Compound  Space group  System  Functional  Heat of formation [eV atom⁻¹]  observed
KBiSe$_2$  R$\bar{3}$m, No. 166  -  HSE06+D3  -0.9  -
VMoO5  P4/n  -  DFT-PBEsol  -2.2  -
Ir$_2$S$_3$ (diiridium trisulfide)  Pbcn, No. 60  -  DFT-PBEsol  -0.5  formation enthalpy -0.506 eV/atom (298 K)
Mn$_3$B$_4$  Immm, No. 71  -  DFT-PBE  -0.4  formation enthalpy -236.4 kJ/mol (orthorhombic, 298 K)
MnBr$_2$ (manganese dibromide)  P$\bar{3}$m1, No. 164  -  BEEF-vdW, with its ensemble's spread  -0.9  formation enthalpy -1.33 eV/atom (298 K, from Mn(s) and liquid Br2, evaluated from literature data)
perovskite lanthanum rhodium oxide  -  -  r²SCAN+D3  -2.4  -
ErCl$_3$ (erbium trichloride)  C2/m, No. 12  cell and ions relaxed in r2SCAN+rVV10  RPA  -2.6  formation enthalpy -231.8 kcal/mol (298 K, solution calorimetry)
LuFeO$_3$ orthoferrite  -  -  r²SCANh  -2.9  -
C15 LuFe2  Fd-3m  -  vdW-DF-cx  -0.2  -
Th2S3  Pnma  -  revPBE  -1.9  formation enthalpy -262 kcal/mol, or -2.272 eV/atom (298 K)
chalcopyrite CdGeP2  I-42d  -  optB88-vdW  -0.1  formation enthalpy -97.2 kJ/mol
Cu$_2$ZnSnSe$_4$ (copper zinc tin selenide)  I$\bar{4}$2m, No. 121  -  B3LYP  -0.5  Cu2ZnSnSe4 (I-4): formation enthalpy -392 kJ/mol (calorimetry of direct synthesis from the elements)
α-dititanium trioxide  -  -  r²SCAN+D3  -3.2  formation enthalpy -1521 kJ/mol (trigonal, 298 K)
α-Li2IrO3  C2/m  -  rev-vdW-DF2  -1.5  -
CsTbCdSe$_3$  Cmcm, No. 63  -  LAK  -1.6  -
Ni3TeO6  R3  -  DFT-PBE  -0.8  formation enthalpy -1265 kJ/mol (powder, 298 K, transpiration vapour pressure)
Cs2TlAgBr6  Fm-3m  -  LAK  -1.2  -
sillenite Bi$_{12}$TiO$_{20}$  -  -  DFT-HSE06  -1.3  -
cubic silicon hexaboride  -  -  DFT-PBEsol  0.5  SiB6 (phase not stated): formation enthalpy -122 kJ/mol
TiAu$_2$  I4/mmm, No. 139  -  DFT-PBEsol  -0.5  -
Na$_3$AlF$_6$ (trisodium hexafluoroaluminate)  P2$_1$/c, No. 14  -  MS2  -3.1  formation enthalpy -3309.5 kJ/mol (cryolite, 298 K)
CaBi$_2$  Cmcm, No. 63  -  vdW-DF-cx  -0.6  -
1T-stannic selenide  P$\bar{3}$m1, No. 164  -  HSEsol  -0.4  formation enthalpy -124.7 kJ/mol (298 K)
δ-TaN  Fm-3m  -  SCAN  -0.9  TaN (hexagonal): formation enthalpy -252.5 kJ/mol